DFT results

Crystal & Symmetry & Case & Method & Remark & Result & observed \\
\hline
cubic carbon (C) & Ia-3 & - & r2SCAN meta-GGA & - & volume 5.6 A^3/atom & C (Fd-3m): volume = 5.67 Å³/atom (diffraction) \\
rhombohedral Ga$_{2}$Al$_{2}$SbAs$_{3}$ & R3m & - & PET-MAD-S 1.6 (machine-learned potential) & - & volume 24.4 A^3/atom & - \\
trigonal Mo$_{2}$SSe$_{3}$ & P3m1 & Fe dopant on a Mo site (next to 6 Se), 1 out of 8 & DFT-LDA & - & largest local spin magnetic moment μ$_{spin}$ 1.774 μ_B & - \\
trigonal HfZr$_{3}$Se$_{8}$ & P-3m1 & 2D slab, thickness 1 layer & HSE06@PBE & - & electron affinity (EA) 4.73 eV & - \\
orthorhombic In$_{2}$Al$_{2}$P$_{3}$Sb & Amm2 & - & HSE06@PBE & - & theoretical electronic band gap 1.23 eV & - \\
trigonal HfNbSnS$_{6}$ & P3m1 & Se dopant on a S site (site 5 of 6), 1 out of 24 & DFT (PBE) & doubtful: it includes the strain energy of another functional's geometry & substitutional energy 0.20 eV & - \\
MoSi2-type Hf$_{2}$Cu & - & - & PET-OMAD-S (machine-learned potential) & - & volume 18.2 A^3/atom & volume = 18.64 Å³/atom (diffraction) \\
orthorhombic YSc$_{5}$N$_{6}$ & Cmmm & - & r2SCAN meta-GGA & - & E$_{form}$ -2.14 eV per atom & - \\
Ta₄Rb₃KO₁₂ & No. 8 & - & SevenNet-l3i5 (machine-learned potential) & - & transverse sound velocity v$_{t}$ of the polycrystalline aggregate 2.103 km/s; Θ$_{D}$ (elastic) 272.4 K & - \\
Fe & Fm-3m & - & PW91 & doubtful & bulk modulus B 306 GPa & Fe (Im-3m): bulk modulus = 170 GPa (293 K) \\
Rh & - & (111) film, about 9 Å thick, with Cu for the outermost Rh & DFT (PBE) & - & E$_{vac}$ − E$_{F}$ 4.67 eV & - \\
tetragonal HfCoNiSi$_{2}$ & I-4m2 & - & RPBE & - & theoretical electronic band gap 0.00 eV & - \\
rhombohedral Li$_{4}$MgHg$_{2}$Ge & R3m & (11-20) slab, film 4.6 angstroms in thickness & vdW-DF & - & density of states within about 0.2 eV of the Fermi energy 0.345 states/eV per atom & - \\
tetragonal gallium(III) antimonide (GaSb) & I-4m2 & (100) slab, film 21.8 angstroms in thickness & DFT (PBEsol) & doubtful & surface energy σ 0.46 J/m^2 & - \\
nickel monohydride (NiH) & - & (001) slab, thickness ≈ 11 Å, Co substituted for the outermost Ni & DFT (PBEsol) & - & vertical distance between the top and bottom atoms 9.752 Å; nearest-neighbor distance between a substituted site and the rest of the film 1.765 Å & - \\
tetragonal LaCuGa$_{3}$ & I4mm & neutral Ga vacancy defect (5-fold site), 25-atom supercell & r2SCAN meta-GGA & - & average outward displacement of the defect's nearest neighbors -0.109 Å; max. displacement of host atoms 0.157 Å & - \\
B1 scandium(III) nitride & - & Zr dopant on a Sc site, 1 out of 16 & PET-OMAD-S (machine-learned potential) & - & substitutional energy -0.30 eV & - \\
orthorhombic MgZn$_{4}$S$_{5}$ & Imm2 & - & r2SCAN+D4 & - & theoretical electronic band gap 2.90 eV & - \\
MnSb & P63/mmc & (11-20) surface, 8.0 Å film & PET-OMat-S (machine-learned potential) & - & surface energy σ 0.89 J/m^2 & - \\
orthorhombic LiSi$_{2}$N$_{3}$ & Cmc2$_{1}$ & (110) slab, film 4.6 angstroms in thickness & PET-OMat-S (machine-learned potential) & - & surface energy σ 1.61 J/m^2 & - \\
monoclinic Sc$_{3}$Al$_{2}$N$_{5}$ & C2/m & - & r2SCAN meta-GGA & - & E$_{form}$ -1.82 eV per atom & - \\
MgCdZn2S4 & Cm & (010) surface, 9.8 Å film & HSE06 hybrid DFT & - & electron affinity (EA) 3.29 eV & - \\
tetragonal YTeF & P4/nmm & (100) slab, film 6.1 angstroms in thickness & DFT (PBE) & - & E$_{vac}$ − E$_{VBM}$ 4.12 eV & - \\
orthorhombic MnNiP & Pnma & (010) slab, film 5.2 angstroms in thickness & DFT (PBE) & doubtful: it includes the strain energy of another functional's geometry & surface energy σ 1.90 J/m^2 & - \\